DFT results

| formula | symmetry | functional | V/N [Å³ per atom] | experiment |
|---|---|---|---|---|
| C14H24F4N4Ti | P-1 | r2SCAN+rVV10 | 8.3 | volume 8.88 Å³/atom (203 K, diffraction) |
| K2PbHgF8 | P2/m | DFT-r2SCAN | 17.3 | - |
| Y2Rh3Ir2B4 | No. 69 | DFT-r2SCAN | 13.6 | - |
| ordered In0.5Al0.5S | No. 140 | DFT-r2SCAN | 22.8 | - |
| NaScTe2 | No. 166 | r2SCAN+rVV10 | 28.4 | - |
| La6Si11 | No. 14 | DFT-r2SCAN | 22.7 | - |
| KNiCoCl6 | P312 | r2SCAN+U+rVV10 | 24.3 | - |
| CsCoCrCl6 | C2 | r2SCAN+U+rVV10 | 28.9 | - |